First-principles data

B1WC predicts that ordered In0.75Al0.25Bi (#115) (lattice fixed to that of In3AlSb4) (remark: doubtful: the run may have ended in a false, metastable or unconverged electronic or spin state) has a calculated band-gap energy of 0.41 eV. hybrid DFT (HSE06) gives titanium trialuminide (Pm-3m) (at a pressure of 12 GPa) a calculated band-gap energy of 0.00 eV. In experiments on TiAl3 (phase not stated) at ambient pressure, the band gap is 0 eV (metallic, no gap). B3PW91 predicts that K$_{2}$AgSb (Cmcm) (uniaxial [100] strain of -2.25%) has a calculated band-gap energy of 2.11 eV. QSGW predicts that HgTl$_{2}$PbCl$_{4}$ (C2/m) (-1% isotropic strain within the (100) plane) has a calculated band-gap energy of 3.58 eV. hybrid DFT (HSE06) gives orthorhombic nickel monogermanide (Pnma) (uniaxial [001] strain of -2%) a calculated band-gap energy of 0.00 eV. r2SCAN+D4 predicts that BiSb$_{3}$O$_{8}$ (C2) (+1% isotropic strain within the (001) plane) has a calculated band-gap energy of 3.01 eV. DFT (PBEsol) predicts that MoNi$_{5}$ (P-1) has a calculated band-gap energy of 0.00 eV. BLYP gives TaZnAl (P4/nmm) (on the lattice of TaAuAl) a calculated band-gap energy of 0.00 eV. hybrid DFT (HSE06) gives TaHfC2 (R3m) a calculated band-gap energy of 0.00 eV. DFT (r2SCAN) gives Al$_{2}$SiSe (I-42d) a calculated band-gap energy of 1.46 eV. DFT (PBEsol) gives wurtzite-derived magnesium germanium nitride a calculated band-gap energy of 2.74 eV. In the lab, MgGeN2 (Pna21) shows a band gap of 4.28 eV (film, optical transmittance). HSEsol gives V3Si (Pm-3m) a calculated band-gap energy of 0.00 eV. In experiments on V3Si (Pm-3n), the band gap is 0 eV (a metal, no gap). DD-RSH-CAM gives RbInGeBr$_{6}$ (P312) a calculated band-gap energy of 4.32 eV. hybrid DFT (HSE06) gives ScAl$_{3}$N$_{4}$ (P3m1) (-2% isotropic strain within the (0001) plane) a calculated band-gap energy of 4.13 eV. DD-r2SCANH predicts that RbLaIn2Cl6 (R3) has a calculated band-gap energy of 5.44 eV. BLYP predicts that SrCaLa$_{4}$In$_{2}$N$_{2}$ (I4/mmm) has a calculated band-gap energy of 0.00 eV. DFT (r2SCAN) predicts that ReIn (P6/mmm) has a calculated band-gap energy of 0.00 eV. DD-r2SCANH gives Pb$_{2}$HgO$_{2}$Cl$_{2}$ (C2/m) a calculated band-gap energy of 4.10 eV. HSE12s gives tricopper silicide (P6$_{3}$/mmc) a calculated band-gap energy of 0.00 eV. HSE12 gives Sn$_{2}$CdS$_{2}$Se (P3m1) (in the Pb$_{2}$CdS$_{2}$Se lattice) a calculated band-gap energy of 0.90 eV. hybrid DFT (HSE06) predicts that zinc-blende aluminium nitride (+2% isotropic strain within the (001) plane) has a calculated band-gap energy of 4.38 eV. As measured, unstrained AlN (zinc blende, F-43m) has a band gap of 5.34 eV (indirect). DFT-LDA predicts that AsCl$_{2}$Br (P1) (at a pressure of 6 GPa) has a calculated band-gap energy of 0.93 eV. DFT (r2SCAN) gives Fr$_{2}$AsCl$_{5}$ (I4mm) (-0.75% isotropic strain within the (001) plane) a calculated band-gap energy of 3.44 eV. rMS-RPBEl gives CaIn2Zn2 (Fmmm) a calculated band-gap energy of 0.00 eV. hybrid DFT (HSE06) gives PdPtIn2 (Immm) a calculated band-gap energy of 0.00 eV. TASK gives MgCdO$_{2}$ (Pmmn) a calculated band-gap energy of 2.48 eV. DFT (PBEsol) predicts that Cu$_{2}$ZnSiSe$_{2}$Te$_{2}$ (Fmm2) (remark: doubtful: the gap is so narrow that the bands may be crossed or inverted) has a calculated band-gap energy of 0.03 eV. SCAN0 gives NaBaSb (F-43m) a calculated band-gap energy of 2.63 eV. AM05 gives Y$_{2}$ZnGa (P4/mmm) a calculated band-gap energy of 0.00 eV. hybrid DFT (HSE06) predicts that Ga7Sb5As2 (R3m) (at 4 GPa) has a calculated band-gap energy of 0.34 eV. DFT-LDA predicts that Zn2HgAsI3 (Pm) has a calculated band-gap energy of 0.65 eV. hybrid DFT (HSE06) predicts that ZrCo$_{2}$As$_{2}$ (I4/mmm) (in the ZrCo$_{2}$P$_{2}$ lattice) has a calculated band-gap energy of 0.00 eV.